Compound	Symmetry	Theory	Cell volume per atom [Å3/atom]	measured
Na6Si3OS8	P21/c, No. 14	optB88-vdW	22	-
LaAu2Ge2	I4/mmm, No. 139	revTPSS	20	-
Li2Pd3B	P4332, No. 212	B3LYP	13	volume = 12.83 Å³/atom (diffraction)
Co2FeSi	Fm-3m	revTPSS	11	-